| Compound | Symmetry | Case | Functional | Remark | Result | lab value |
|---|---|---|---|---|---|---|
| cubic TiCaO3 | - | - | DFT (PBE) | - | volume per atom 11.7 A^3/atom | TiCaO3 (Pnma): volume 11.17 Å³/atom (diffraction) |
| GaIn2P3 | Imm2, #44 | +0.8% uniaxial strain along [010] | DFT (PBE) | - | computed electronic band gap 0.90 eV | - |
| chalcopyrite GaAgS2 | I-42d, #122 | - | DFT (r2SCAN) | - | computed minimum direct band gap 1.508 eV | band gap 2.62 eV (298 K) |
| NiMg2Sr2F10 | C2/m, #12 | - | PBE+U | - | largest local spin magnetic moment μ_spin 1.840 μB | - |
| KMgYN2 | P-4m2 | at 4 GPa | DFT (LDA) | - | volume per atom 18.9 A^3/atom | - |
| CrSbS3 | - | two-dimensional (2D) nanosheet, +2.4% biaxial strain in its plane | HSE03 | - | largest local spin magnetic moment μ_spin 3.289 μB | - |
| Al6Cu2PtMn3 | P2/m, #10 | at 4.5 GPa | revTPSS | - | N(E) within ~0.4 eV of E_F 0.414 states/eV per atom; degree of spin polarisation around E_F -15.57 %; largest local spin magnetic moment μ_spin 2.154 μB | - |
| SnO | Cmc21 | - | rev-vdW-DF2 | - | computed minimum direct band gap 1.666 eV | SnO (P4/nmm): smallest direct gap 2.27 eV |
| Mo5Ge3 | I4/mcm, #140 | - | DFT (r2SCAN) | - | N(E) within ~0.4 eV of E_F 0.610 states/eV per atom | - |
| PtZrSi | Pnma, #62 | +2.25% biaxial strain in the (001) plane | PET-OMAD-S (machine-learned potential) | - | volume per atom 16.5 A^3/atom | unstrained PtZrSi (Pnma): volume 16.17 Å³/atom (295 K, diffraction) |
| trigonal GeSb4Te7 | - | +1% uniaxial strain along [0001] | rev-vdW-DF2 | - | unit-cell parameter a 4.300 Å; c-axis lattice parameter 23.86 Å; crystallographic density D_x 6.316 g/cc; mean distance to the closest neighbouring atom 3.032 Å; shortest Sb–X distance (X in the first shell) 3.023 Å; d_max from Sb to its first coordination shell 3.198 Å | unstrained GeSb4Te7 (hexagonal, P-3m1): a = 4.21, c = 23.65 Å; unstrained GeSb4Te7 (trigonal, P-3m1): density 6.503 g/cm³ (calculated from lattice parameters) |
| In2B2N3P | Pmm2, #25 | at 2 GPa | DFT (LDA) | doubtful | directional harmonic mean hole mass ⟨1/m_h*⟩⁻¹ 0.412 m₀ | - |
| GePb2 | I-4m2, #119 | - | DFT (PBEsol) | - | volume per atom 34.9 A^3/atom | - |
| MoTiSe2Te2 | P3m1, #156 | - | rev-vdW-DF2 | - | N(E) within ~0.2 eV of E_F 0.384 states/eV per atom | - |
| As2TaNbO8 | Pm, #6 | - | DFT (PBE) | - | directional harmonic mean hole mass ⟨1/m_h*⟩⁻¹ 2.020 m₀ | - |
| NiFeMn4B4 | C2/m, #12 | on the lattice of W4FeNiB4 | DFT (PBEsol) | - | net spin moment 1.16 μB/atom | - |